Simulation summary

r2SCAN+rVV10+SOC run on Ag2 Al5 Cu5 in P3m1, no. 156, neutral copper-on-aluminum antisite defect (Cu_Al) (site 5 of 5), 48-atom supercell, referenced to the pure elements (remark: doubtful: it includes the strain energy of another functional's geometry) finished: formation energy = -0.47 eV
N12 run on F8 Ge2 V1 in C2/m, no. 12 finished: largest spin moment on one atom = 0.956 μB
vdW-DF3-opt2 run on N4 Ta1 W3 in P-6m2, no. 187, (11-20)-oriented surface, 7.2 Å thick finished: theoretical band gap = 0.00 eV
r²SCAN run on Fe3 V3 W2 Zr4 in R-3m, no. 166 finished: formation energy = -0.06 eV per atom
HSE06 run on InGa3N4 in P-4m2 finished: theoretical widest gap near the Fermi level = 2.054 eV, theoretical gap between filled and empty levels = 2.054 eV [measured: In0.25Ga0.75N (alloy, wurtzite, P63mc): band gap 2.71 eV (film, spectroscopic ellipsometry)]
WC run on Bi5 In5 Sn2 in C2/m, no. 12, germanium replacing bismuth (Ge_Bi) (12-fold site), 1 of 15 replaced finished: density of states within about 0.4 eV of the Fermi level = 0.510 states/eV per atom
PET-OMat-S+D3(BJ) (machine-learned potential) run on Ca1 Hf1 N2 in R-3m, no. 166, magnesium replacing calcium (Mg_Ca), 1 of 16 replaced finished: substitution energy = 0.98 eV
LDA run on NiAs-type IrSn, antimony replacing iridium (Sb_Ir), doped with 16.7% antimony finished: density of states within about 0.4 eV of the Fermi level = 0.487 states/eV per atom
r2SCAN+rVV10 run on Ruddlesden-Popper Ba2ZrO4 in I4/mmm, Pb substituting for Zr, 1 in 5 finished: substitution energy = 8.08 eV
r2SCAN+SOC run on UGe3 in Pm-3m finished: density of states within about 0.2 eV of the Fermi level = 1.045 states/eV per atom, mean Fermi velocity = 2.693 10⁵ m/s
r²SCAN run on Cu1 Ga4 Pt3 Y2 in P-4m2, no. 115, neutral copper-on-platinum antisite defect (Cu_Pt) (5-fold site), simulation box of 30 atoms finished: density of states within about 0.4 eV of the Fermi level = 0.482 states/eV per atom
r²SCAN run on Au3 Ba1 Bi3 in P6_3/m, no. 176, (0001)-oriented surface, 4.8 Å thick finished: theoretical band gap = 0.00 eV
r2SCAN+D3(BJ)-ATM run on Ti2TaGe2 in P4/mbm, (100) surface, 13.5 Å film finished: theoretical band gap = 0.00 eV
PET-OMAD-S (machine-learned potential) run on Mg2 Pd1 Sn2 in I4_1/amd, no. 141, (001)-oriented surface, 4.9 Å thick finished: surface energy = 0.74 J/m²
r²SCAN run on TiMnO4 in P21/c finished: largest spin moment on one atom = 2.555 μB
BLYP run on Mo3 Nb4 W2 in P-3m1, no. 164, zirconium replacing niobium (Zr_Nb) (14-fold site), 1 of 16 replaced (remark: doubtful: the average over energy may be far from the value at the Fermi level itself, and can even change the other way) finished: density of states within about 0.4 eV of the Fermi level = 0.604 states/eV per atom